{"compound": "Pb6S2Se3Te", "space_group": "P-3m1", "system": "neutral vacancy on the Se sublattice (V_Se) (site 2 of 2), 36-atom supercell, elemental reference states", "method": "rev-vdW-DF2", "remark": "doubtful: it includes the strain energy of another functional's geometry", "formation enthalpy [eV]": 2.4}
{"compound": "AgInZr2", "space_group": "I4/mmm", "system": "Ga incorporated on the In sublattice (Ga_In), 1 out of 8", "method": "r2SCAN meta-GGA", "near-Fermi-level density of states (DOS, window half-width ≈ 0.4 eV) [states/eV per atom]": 0.904}
{"compound": "IrSc5Zn4", "space_group": "P4/mmm", "method": "MACE-MPA-0 (machine-learned potential)", "G_Hill [GPa]": 43.51, "E_VRH [GPa]": 109.2, "elastic constant C11 [GPa]": 105.2, "elastic constant C12 [GPa]": 63.66, "elastic constant C13 [GPa]": 55.04, "elastic constant C33 [GPa]": 109.7}
{"compound": "BaBrN3", "space_group": "P2_1/m", "method": "MACE-MPA-0 (machine-learned potential)", "volume per atom [Å³/atom]": 22}
{"compound": "CuGa2Hf2", "space_group": "P4/mbm", "system": "(100) face, 12.7 Å thick film", "method": "BEEF-vdW", "vacuum work function [eV]": 4.2}
{"compound": "CSbTi2", "space_group": "R-3m", "system": "(11-20) face, 4.8 Å thick film", "method": "LDA (VWN)", "near-Fermi-level density of states (DOS, window half-width ≈ 0.2 eV) [states/eV per atom]": 0.903}
{"compound": "NbRh2Ru4Ta", "space_group": "Pmm2", "system": "neutral vacancy on the Ru sublattice (V_Ru) (site 1 of 4), 32-atom supercell, elemental reference states", "method": "DFT (PBEsol)", "formation enthalpy [eV]": 2.7}
{"compound": "Bi5S3SbTe6", "space_group": "Cm", "system": "isolated sheet, layer count 2", "method": "rVV10", "calculated smallest valence-to-conduction band gap at the same k-point [eV]": 0.304}
{"compound": "GeNb3Ta2", "space_group": "Cmmm", "method": "OFR2", "remark": "doubtful: it includes the strain energy of another functional's geometry", "E_form [eV/atom]": -0.1}
{"compound": "spinel Cu2GeO4", "method": "BEEF-vdW", "highest spin moment of any atom [μB]": 0.581, "experimental value": "ordered moment = 0.89 μB (for Cu, 2 K, neutron powder diffraction)"}
{"compound": "CrF6La", "space_group": "Fm-3m", "system": "(001) face, 8.4 Å thick film", "method": "PBEsol+U", "calculated Eg [eV]": 2.6}
{"compound": "stannite Cu2HgSiTe4", "system": "Mo incorporated on the Si sublattice (Mo_Si), 1 out of 5", "method": "r2SCAN meta-GGA", "net spin magnetization integrated over the cell [μB]": 2, "highest spin moment of any atom [μB]": 1.582}
{"compound": "AlCo2Mo", "space_group": "P4/mmm", "system": "neutral vacancy on the Al sublattice (V_Al), 32-site supercell", "method": "r²SCAN+rVV10", "near-Fermi-level density of states (DOS, window half-width ≈ 0.4 eV) [states/eV per atom]": 0.569}
{"compound": "InGa4As3Sb2", "space_group": "R3m", "method": "PET-OMAD-S (machine-learned potential)", "frequency of the lowest Γ-point optical mode (negative values denote imaginary frequencies) [1/cm]": 32.96}
{"compound": "Cu4LaO4S2Sb3Se2", "space_group": "I4mm", "method": "DFT (PBEsol)", "remark": "doubtful: the gap is so narrow that the bands may be inverted", "harmonic mean of the directional hole effective masses [m_e]": 0.563}
{"compound": "N2OZr2", "space_group": "C2/m", "system": "(010) face, 8.5 Å thick film", "method": "r²SCAN+D3(BJ)-ATM", "γ_surf [J/m2]": 1.4}
{"compound": "Cd2HgS2Te", "space_group": "I-4m2", "system": "Bi incorporated on the Te sublattice (Bi_Te), 1 out of 5", "method": "DD-r²SCANH", "highest spin moment of any atom [μB]": 0.514}
{"compound": "GaIrV", "space_group": "P-62m", "system": "(10-10) face, 12.4 Å thick film", "method": "HISS", "remark": "doubtful: it includes the strain energy of another functional's geometry", "γ_surf [J/m2]": 2.8}
{"compound": "CN2VW2", "space_group": "P-6m2", "method": "r²SCAN+SOC", "E_form [eV/atom]": -0.7}
{"compound": "HfPt2S8Sn", "space_group": "Cm", "system": "Bi incorporated on the Sn sublattice (Bi_Sn), 1 out of 4", "method": "DD-r²SCANH", "net spin magnetization integrated over the cell [μB]": 1, "highest spin moment of any atom [μB]": 0.116}
{"compound": "Sr2Mn3As2O2", "space_group": "I4/mmm", "system": "(100) surface, 3.9 Å film", "method": "DFT (PBEsol)", "spin polarization near the Fermi level [%]": -52.51, "highest spin moment of any atom [μB]": 3.584}
{"compound": "AuInScZn", "space_group": "F-43m", "method": "optPBE-vdW", "near-Fermi-level density of states (DOS, window half-width ≈ 0.4 eV) [states/eV per atom]": 0.362}
{"compound": "BaAgZn2", "space_group": "R-3m", "method": "DFT (PBEsol)", "remark": "without LO-TO splitting", "ω_max(Γ) [1/cm]": 173}
{"compound": "Hg4Pd5", "space_group": "I4/mmm", "method": "r2SCAN meta-GGA", "near-Fermi-level density of states (DOS, window half-width ≈ 0.4 eV) [states/eV per atom]": 0.421}
{"compound": "IrMgZn2", "space_group": "I4/mmm", "system": "(100) face, 7.6 Å thick film", "method": "MS-PBEl", "remark": "doubtful", "near-Fermi-level density of states (DOS, window half-width ≈ 0.2 eV) [states/eV per atom]": 0.516}
{"compound": "AsSe2", "space_group": "C2/m", "system": "P incorporated on the Se sublattice (P_Se) (site 3 of 4), 1 out of 24", "method": "r²SCAN+D3(BJ)-ATM", "ΔE_sub [eV]": 0.7}
{"compound": "AlCoY2", "space_group": "P4/mmm", "method": "DFT (PBEsol)", "near-Fermi-level density of states (DOS, window half-width ≈ 0.4 eV) [states/eV per atom]": 0.609, "spin polarization near the Fermi level [%]": 0.94, "highest spin moment of any atom [μB]": 0.869}
{"compound": "Ga2SeS", "space_group": "Imm2", "system": "sheet, 2 layers", "method": "rev-vdW-DF2", "electron affinity [eV]": 4.2}
{"compound": "MoNbS2Se2", "space_group": "P3m1", "system": "Sb incorporated on the Se sublattice (Sb_Se) (next to 3 Nb), 1 out of 8", "method": "r²SCAN+rVV10", "remark": "doubtful: it includes the strain energy of another functional's geometry", "ΔE_sub [eV]": 1.7}
{"compound": "O6Pb2TiZr", "space_group": "R3m", "system": "In incorporated on the Pb sublattice (In_Pb) (site 2 of 2), 1 out of 8", "method": "WC", "net spin magnetization integrated over the cell [μB]": 1, "highest spin moment of any atom [μB]": 0.504}
{"compound": "Ag2Br6Tc", "system": "Zn incorporated on the Ag sublattice (Zn_Ag) in a sheet, 1 out of 8", "method": "r²SCAN+D3(BJ)", "ΔE_sub [eV]": -1.6}
{"compound": "LaSiZn", "space_group": "I4_1md", "system": "(110) face, 4.5 Å thick film", "method": "r2SCAN meta-GGA", "mean distance to the closest neighbouring atom [Å]": 2.616, "geometric slab thickness excluding atomic radii [Å]": 3.159, "shortest nearest-neighbor distance [Å]": 2.408}